Calculated properties

triclinic Y6RuI10 (space group P-1)
functional: HSE06 hybrid DFT
calculated band gap: 0.68 eV

cubic Cs19K5Sn24 (space group F-43m)
functional: HSE06 hybrid DFT
calculated band gap: 1.02 eV

HfZr2Se2S4 (space group P-3m1)
functional: HSE06 hybrid DFT
calculated band gap: 0.86 eV

rhombohedral ordered Cs0.5Na0.5Cu3S2 (space group R3m)
functional: DD-r2SCANH with spin-orbit coupling
calculated band gap: 2.11 eV

tetragonal potassium alanate (space group I4_1/a)
functional: HSE06 hybrid DFT
calculated band gap: 5.90 eV

GeW3O8 (space group P3m1)
functional: r2SCAN meta-GGA
calculated band gap: 1.61 eV

Sr3BiN (space group Pm-3m)
functional: r2SCAN meta-GGA
calculated band gap: 0.60 eV
experiment: band gap = 0.89 eV (powder, diffuse reflectance)

KCaMnO4 (space group Cmcm)
functional: r2SCAN+U
calculated band gap: 2.12 eV